Simulation summary

| Crystal | Space group | System | Functional | Remark | Maximum zone-center phonon frequency (no LO-TO splitting) [1/cm] | experiment |
|---|---|---|---|---|---|---|
| Zr2Ti2GeSi | P4mm | - | r2SCAN meta-GGA | without LO-TO splitting | 343 | - |
| Y2CN2O2 | P-3m1 | under biaxial strain of +1.5% in the (0001) plane | r2SCAN meta-GGA | without LO-TO splitting | 2153 | - |
| Mg2NiAu | Fm-3m | - | r2SCAN meta-GGA | without LO-TO splitting | 298 | - |
| NbPtNi4 | F-43m | - | HSE06 hybrid DFT | without LO-TO splitting | 418 | - |
| Ga2At3 | I41/amd | -1.5% biaxial strain in the (110) plane | r2SCAN meta-GGA | without LO-TO splitting | 107 | - |
| HfZr4Ag | P4/mmm | - | PET-MAD-S 1.6 (machine-learned potential) | without LO-TO splitting | 173 | - |
| BaCaAg2AsP | C2/m | - | MACE-MPA-0 (machine-learned potential) | without LO-TO splitting | 238 | - |
| V2TaSn | Cmcm | under biaxial strain of -0.75% in the (001) plane | DFT (PBEsol) | without LO-TO splitting | 297 | - |
| Ba3SrTa2O9 | P-3m1 | under biaxial strain of -2% in the (0001) plane | r2SCAN meta-GGA | without LO-TO splitting | 849 | - |
| LaPdCu2 | R3m | - | r2SCAN meta-GGA | without LO-TO splitting | 216 | - |
| Li2Tl2STe3 | C2 | under biaxial strain of -1% in the (001) plane | HSE06 hybrid DFT | without LO-TO splitting | 373 | - |
| K2TaBiO6 | Fm-3m | - | DFT-LDA | without LO-TO splitting | 856 | - |
| Rb3TaSeTe3 | R3m | - | r2SCAN meta-GGA | without LO-TO splitting | 282 | - |
| K2CaMgAs2 | P-4m2 | - | HSE06 hybrid DFT | without LO-TO splitting | 256 | - |
| TiNbMoSi6 | P2 | - | DFT (PBEsol) | without LO-TO splitting | 419 | - |
| Hf3SiO8 | Immm | - | DFT (PBEsol) | without LO-TO splitting | 831 | - |
| Ba4Si2SeS7 | P1 | - | DFT (PBEsol) | without LO-TO splitting | 529 | - |
| gamma′-Pt3Al | - | under biaxial strain of -2.4% in the (001) plane | PET-OMAD-S (machine-learned potential) | without LO-TO splitting | 238 | - |
| VB2 | P63/mmc | - | r2SCAN meta-GGA | without LO-TO splitting | 998 | - |
| Ca2LaTaO6 | C2/m | - | DFT (PBEsol) | without LO-TO splitting | 762 | - |
| BiSeCl | Pmmn | - | DFT-LDA | without LO-TO splitting | 213 | - |
| CS2 | R-3c | - | r²SCAN+D3(BJ) | without LO-TO splitting | 1581 | CS2 (Cmce): highest zone-centre phonon = 1530 cm⁻¹ (ATR infrared) |
| HfCu2 | P6/mmm | +2.25% (0001) biaxial strain, out-of-plane dimension fixed | HSE06 hybrid DFT | without LO-TO splitting | 200 | - |
| ZnAl2Se4 | P-42m | ε_[110] = -0.75%, uniaxial | DFT (PBEsol) | without LO-TO splitting | 406 | - |